DFT results

At the r2SCAN level, CsNbO3 (space group Pbcm) shows a K0 of 22 GPa. At the HSE06 level, Cs₃Ag₂AuP₂ (space group C2/m, #12) shows a theoretical smallest direct gap of 1.93 eV, a calculated density of 5.55 g/cc and an energy relative to competing phases of -2 meV atom⁻¹. At the r2SCAN+rVV10 level, Rb₃Na₃Gd₂Br₁₂ (space group P1, #1) (remark: the magnetic order is undecided) shows a net spin moment of 0.70 μB/atom. At the PBE level, SrCaSn (space group Pnma, #62) shows a calculated density of 3.86 g/cc, an energy relative to competing phases of -42 meV atom⁻¹ and a cohesive energy of 2.91 eV/atom. At the PBE level, Fe₂NiGa (space group Imma, #74) shows an E_f of -0.19 eV/atom. According to r2SCAN+rVV10, RbBeAs (space group C2/m, #12) has a shear modulus G of 15 GPa and a Young's modulus of elasticity of 39 GPa. According to r2SCAN, K₂Ag₂IrO₄ (space group C2/m, #12) has an E_f of -0.87 eV/atom. According to r2SCAN+rVV10, CsRb2TlSe2 (space group P21/m) has a net spin moment of 0.00 μB/atom. At the r2SCAN level, KNaTa₂O₆ (space group R3, #146) shows an E_f of -2.86 eV/atom. According to PBE, xenotime-type LuPO₄ has a calculated density of 6.31 g/cc, an energy relative to competing phases of -138 meV atom⁻¹ and a cohesive energy of 6.32 eV/atom. In experiments on it, the density is 6.5 g/cm³ (single crystal, Ce-activated). According to PBE, V₂Fe₅ (space group P6/mmm, #191) has a net spin moment of 0.02 μB/atom. At the PBE force theorem, Monte Carlo level, TiFe₃Co₄ (space group P4/mmm, #123) (transition: Curie) shows a magnetic ordering temperature TC (force theorem) of 1310 K. At the r2SCAN+U level, Na₂CuFeO₄ (space group P2₁/m, #11) shows a calculated density of 4.61 g/cc and an energy relative to competing phases of 24 meV atom⁻¹. According to r2SCAN+rVV10, Cs₂KCdCl₅ (space group Ima2, #46) has a volume of 34.1 Å3/atom. According to HSE06, Li₃P₇ (space group R3m, #160) has a theoretical smallest direct gap of 2.87 eV. At the r2SCAN level, NaBeSb (space group P6₃/mmc, #194) shows a volume of 23.1 Å3/atom. As measured, it has a volume of 23.10 Å³/atom (diffraction).